Computed values

formula, space group, case, functional, remark, result, measured
Mg2CdS3, Cmc21, -, HSE06, -, calculated smallest direct gap 3.70 eV, -
GeSi8As3, "P3m1, No. 156", -, HSE06, -, calculated E_gap 0.89 eV, -
GaAlSbAs, "I2_12_12_1, No. 24", -, HSE06, -, calculated E_gap 1.40 eV, -
TiReB3, "Cmcm, No. 63", -, PBEsol, -, volume per atom 8.9 Å³/atom, -
Sc4SiTe3(121), "P2/c, No. 13", -, r2SCAN, -, E_surf 0.54 J/m², -
TiSi6(BH4)4F24, "I222, No. 23", -, HSE06, -, calculated E_gap 4.62 eV, -
Ca3C18F2, "P3m1, No. 156", -, r²SCAN+rVV10, -, bulk modulus B0 150 GPa, -
NaTaWSi4As2P6, "Pmma, No. 51", -, HSE06, -, calculated smallest direct gap 1.02 eV, -
Cs4Te3Se, "Pbam, No. 55", -, r²SCAN+rVV10, -, calculated density 4.91 g/cm3; formation energy with respect to competing phases 3 meV per atom; cohesive energy 2.79 eV/atom, -
ThZrO4, P2/c, -, r²SCAN0, -, calculated smallest direct gap 7.30 eV; calculated energy gap including spin-orbit interaction 7.14 eV; calculated density 7.97 g/cm3; formation energy with respect to competing phases 42 meV per atom, -
ScPt, "P6_3/mmc, No. 194", -, r2SCAN, -, G 39 GPa; tensile modulus 107 GPa, -
Bi3Sb2Te2, C2/m, (20-1) surface, r²SCAN+rVV10, -, work function 3.75 eV, -
molybdenum iron boride(201), "P4/mbm, No. 127", -, r2SCAN, -, E_ads(O) from r2SCAN -1.27 eV; E_ads(C) from r2SCAN 1.66 eV; r2SCAN adsorption energy of C relative to that of O 2.93 eV, -
Rb3Bi2(PO4)3, "Ia-3d, No. 230", -, r2SCAN, -, ΔHf -2.12 eV/atom, -
4H-GaAs, P63mc, -, LDA, -, volume per atom 22.0 Å³/atom, GaAs (F-43m): volume = 22.59 Å³/atom (diffraction)
CuCdSb, "F-43m, No. 216", -, PBEsol, -, net magnetization 0.00 Bohr magnetons per atom, -
Zn3Be8InTe12, "P1, No. 1", -, HSE06, -, calculated energy gap including spin-orbit interaction 0.92 eV; calculated density 5.31 g/cm3; formation energy with respect to competing phases 69 meV per atom, -
NpOTe, "P4/nmm, No. 129", -, r2SCAN, -, G 27 GPa; tensile modulus 63 GPa, -
Y3InN(210), "Pm-3m, No. 221", -, r2SCAN, -, work function 3.23 eV, -
Y4ZrN5, "I4/m, No. 87", -, r2SCAN, -, net magnetization 0.00 Bohr magnetons per atom, -
Co3InN(100), "Pm-3m, No. 221", -, r2SCAN, -, E_ads(H) from r2SCAN -0.36 eV, -
GeSi8, "P2_1/m, No. 11", -, r²SCAN+rVV10, -, G 62 GPa; tensile modulus 151 GPa, -
Tl2Ru2O7, "Fd-3m, No. 227", -, PBEsol, the magnetic order is undecided, net magnetization 0.00 Bohr magnetons per atom, -
FeSn2(CN)6, P-3, -, r²SCAN+rVV10, -, G 18 GPa; tensile modulus 42 GPa, -